First-principles data

We ran PBEsol on InScO3 (R32) and found that its m_e* is 0.34 m₀.
When hexagonal BaZrS3 (P63/mmc) is calculated with LAK, the calculated direct band gap is 0.267 eV. When BaZrS3 (Pnma) is measured, the band gap is 1.94 eV (powder).
We ran PBE on chalcopyrite CdSiAs2 (I-42d) and found that its unit-cell edge length a is 5.978 Å, its c lattice constant is 11.10 Å, its volumetric mass density is 4.863 g/cm3, its mean distance to the closest neighbouring atom is 2.465 Å, its shortest As–neighbor distance in the first coordination shell is 2.396 Å and its maximum first-shell As–neighbour separation r_max is 2.675 Å. Experimentally, CdSiAs2 (I-42d) has a = 5.884, c = 10.882 Å (chalcopyrite, 298 K) and a density of 5.12 g/cm³ (chalcopyrite, 298 K, X-ray).
When cubic ordered W0.75Mo0.25 (Pm-3n) is calculated with PBEsol, the density of states within about 0.2 eV of the Fermi energy is 0.344 states/eV per atom.